Calculated properties

We ran r²SCAN on Al3InN2As2 (#156) (remark: without LO-TO splitting) and found that its highest optical phonon frequency at Γ is 688 cm^-1.
When Pt (Cmcm) is calculated with GGA-PBEsol, the average DOS within approximately ±0.2 eV of the Fermi level is 1.782 states/eV per atom and the average Fermi velocity is 3.932 10⁵ m/s.
We ran RS-DDH on MgSr5O6 (#12) (+3% biaxial strain in the (100) plane) and found that its calculated band gap is 5.6 eV.
We ran vdW-DF-cx on NiSe2 (#164) (+2.4% biaxial strain in the (0001) plane) and found that its cell volume per atom is 19 Å³ per atom. In experiments on unstrained NiSe2 (Pa-3), the volume is 17.65 Å³/atom (diffraction).
When Zn2MgGe3As6 (#5) is calculated with HSE12s (remark: doubtful), the calculated band gap is 0.2 eV.
When Ti2Si (#194) is calculated with LDA, the cell volume per atom is 14 Å³ per atom.
When PSF3 (#31) (at 1.5 GPa) is calculated with HSE06+D3 (remark: doubtful: two programs disagree under rVV10), the change in cell volume is -13.27 %.
When Pd4CdSc (#216) is calculated with HSE, the average DOS within approximately ±0.2 eV of the Fermi level is 0.343 states/eV per atom, the polycrystalline shear modulus in the Voigt-Reuss-Hill approximation is 49.78 GPa, the Young's modulus (Voigt–Reuss–Hill average) is 133.2 GPa, the C11 is 187.8 GPa, the C12 is 111.1 GPa and the C44 is 59.26 GPa.